Calculated properties

With DFT-LDA, we obtain for AlBP2 (Amm2) a mean atomic volume of 18 Å³/atom. Calculations on tetragonal CdFeO$_2$ (No. 123) (under 3 GPa) with MACE-MPA-0 (machine-learned potential) yield a mean atomic volume of 12 Å³/atom. Calculations on W2Mo2S7Se (Pm) (-1% uniaxial strain along [010]) with WC yield a directionally averaged hole effective mass (harmonic mean) of 0.719 m0. With PBEsol+U, we obtain for rhombohedral GdYBi$_2$ (No. 166) (keeping the GdYSb$_2$ lattice) (remark: doubtful) a DOS within ~0.2 eV of E$_F$ of 0.162 states/eV per atom and a spin polarization ratio near the Fermi energy of 6.62 %. With DFT (PBEsol), we obtain for rhombohedral Cs$_6$OBr$_4$ (No. 167) (under biaxial strain of -0.75% in the (10-10) plane) a calculated electronic band gap of 2.0 eV. Calculations on trigonal Hf$_2$Zr$_2$S$_3$Se$_5$ (No. 156) (under biaxial strain of +3% in the (0001) plane) with PBE+D3(BJ) yield a mean atomic volume of 24 Å³/atom. Calculations on SnCuO2 (P4mm) with rVV10 yield a mean magnitude of the group velocity on the Fermi surface of 3.737 10⁵ m/s. With r2SCAN+rVV10, we obtain for tetragonal Ca$_2$TiRuO$_6$ (No. 123) a DOS within ~0.2 eV of E$_F$ of 0.154 states/eV per atom and a spin polarization ratio near the Fermi energy of -91.40 %. Calculations on tetragonal ReMoO$_6$ (No. 123) (under biaxial strain of -1% in the (001) plane) with DFT (PBEsol) yield an out-of-plane strain normal to (001) of 0.169 %. With SevenNet-l3i5 (machine-learned potential), we obtain for orthorhombic Hf$_2$TaTiO$_8$ (No. 25) a mean atomic volume of 11 Å³/atom. Calculations on rocksalt zirconium monocarbide (No. 225) with RPBE yield a mean atomic volume of 13 Å³/atom. Experiment gives ZrC (Fm-3m) a volume of 12.98 Å³/atom (298 K, diffraction). With PET-OMAD-S (machine-learned potential), we obtain for cubic Nb$_4$AlTe$_8$ (No. 216) (under biaxial strain of -1.5% in the (111) plane) an E$_{strain}$ of 3.683 meV per atom and an average of the two in-plane principal stresses (tension taken as positive) of -1.575 GPa.